Simulation summary

When neutral interstitial aluminum (Al_i) in Al2Ga3In2Sb7 (#44) (28-atom cell) is calculated with DFT (r2SCAN) (remark: doubtful), the net spin magnetization integrated over the cell is 0.092 Bohr magnetons and the largest single-site spin moment (m_max) is 0.016 Bohr magnetons.
When the Ni3La2Si2 (001) surface (#12) (11.9 Å film) is calculated with hybrid DFT (HSE06) (remark: doubtful: it includes the strain energy of another functional's geometry), the γ_surf is 1.30 J/m2.
We ran r2SCAN+SOC on hafnium replacing zirconium (HfZr) (site 2 of 2) in Zr3CaN4 (#194) (1 in 18) (remark: doubtful: it includes the strain energy of another functional's geometry) and found that its energy of substitution is -0.08 eV.
We ran HSEsol on Al2Ga2PAs3 (#25) and found that its calculated largest Eg near the Fermi energy is 1.877 eV and its calculated electronic gap between occupied and empty levels is 1.877 eV.
We ran BEEF-vdW on the (100) surface of Zr6MoAg (C2/m) (9.3 Å film) (remark: doubtful: it includes the strain energy of another functional's geometry) and found that its γ_surf is 1.60 J/m2.
We ran SevenNet-l3i5 (machine-learned potential) on VNbZrCaO8 (#119) and found that its volume per atom is 13.8 Å^3/atom.
We ran DFT (r2SCAN) on the CoCr2B2 (101) surface (#127) (7.8 Å film) and found that its avg. NN distance rNN is 1.998 Å, its geometric slab thickness excluding atomic radii is 7.346 Å and its shortest interatomic contact is 1.732 Å.
When the (0001) surface of RhZn2Ga (P63/mmc) (7.9 Å film) is calculated with TM, the WF is 4.29 eV.
When the (010) surface of Ti6O (Cmmm) (12.2 Å film) is calculated with SevenNet-l3i5 (machine-learned potential), the γ_surf is 1.47 J/m2.
We ran r2SCAN+D3(BJ)-ATM+SOC on In2SeS (P63mc) and found that its enthalpy of formation is -0.70 eV per atom.
When the InRh2P (100) surface (#59) (5.3 Å film) is calculated with DFT (r2SCAN), the WF is 4.74 eV.
When GaIn4As2N3 (#12) is calculated with DFT (r2SCAN), the mean bond length at the N site for 6-fold coordination is 2.395 Å and the mean bond length at the As site for 6-fold coordination is 2.875 Å.
When palladium replacing tin (PdSn) in A15 SnNb3 (#223) (1 in 8) is calculated with hybrid DFT (HSE06), the D(E) averaged from about 0.4 eV below to about 0.4 eV above EF is 0.855 states/eV per atom.
We ran DFT (LDA) on rock-salt TiN (Fm-3m) and found that its volume per atom is 9.1 Å^3/atom. In the lab, TiN (Fm-3m) shows a volume of 9.51 Å³/atom (diffraction).
We ran r2SCAN+SOC on the CaBa5 (110) surface (#123) (10.3 Å film) and found that its WF is 2.42 eV.
When NaCu3V4O12 (Im-3) is calculated with SG4, the D(E) averaged from about 0.4 eV below to about 0.4 eV above EF is 0.365 states/eV per atom.
We ran r2SCAN-L on lead replacing vanadium (Pb_V) in W2VNb (#216) (1 in 8) and found that its D(E) averaged from about 0.4 eV below to about 0.4 eV above EF is 0.803 states/eV per atom.
When Pt substituting for Ir in CrIr3 (Pm-3m) (1 in 24) is calculated with PBEsol+DMFT, the largest local d moment surviving at long times in the paramagnet is 1.187 Bohr magnetons and the largest equal-time local magnetic moment of any d shell is 2.322 Bohr magnetons.
When VZrNb2B3 (#8) is calculated with r2SCAN-L, the volume per atom is 13.7 Å^3/atom.
When a neutral Nb-on-Te antisite in Ag3NbSe2Te2 (Cmm2) (32-atom cell) is calculated with DFT-PBEsol, the net spin magnetization integrated over the cell is 3 Bohr magnetons and the largest single-site spin moment (m_max) is 1.480 Bohr magnetons.
We ran DFT (r2SCAN) on the SnPd8As2 (100) surface (#2) (8.9 Å film) and found that its WF is 4.80 eV.
We ran DFT-PBEsol on Ti5Si3O (#193) and found that its D(E) averaged from about 0.4 eV below to about 0.4 eV above EF is 0.539 states/eV per atom.
We ran DFT-PBEsol on a neutral Ga vacancy in TiAu2Ga (P4/mmm) (32-atom cell) and found that its D(E) averaged from about 0.4 eV below to about 0.4 eV above EF is 0.707 states/eV per atom, its spin polarization near EF is 3.23 %, its net spin magnetization integrated over the cell is 6.537 Bohr magnetons and its largest single-site spin moment (m_max) is 0.677 Bohr magnetons.
We ran hybrid DFT (HSE06) on NbTaAl2O8 (#5) and found that its calculated largest Eg near the Fermi energy is 4.394 eV and its calculated electronic gap between occupied and empty levels is 4.394 eV.